First-principles data

Within DFT-PBEsol, Ru8Ge in I4/mmm, tetragonal is found to have a volume of 13.5 Å³/atom.
Within r²SCAN+D3(BJ), TiNBr in R-3m, rhombohedral (-0.75% biaxial strain parallel to (0001)) is found to have a lattice constant a of 3.406 Å, a lattice constant c of 28.49 Å, a density of 4.937 g/cm³, a mean distance to the nearest neighbour of 2.250 Å, a shortest distance from Br to its first shell of neighbours of 2.742 Å and a longest distance from Br to its first shell of neighbours of 3.024 Å.
HfTiCoSi2 in I-4m2, tetragonal was studied in DFT (LDA), where its volume equals 15.1 Å³/atom.
Within PET-OMat-S (machine-learned potential), tetragonal TaRu is found to have a volume of 16.0 Å³/atom. As measured, it has a volume of 15.96 Å³/atom (diffraction).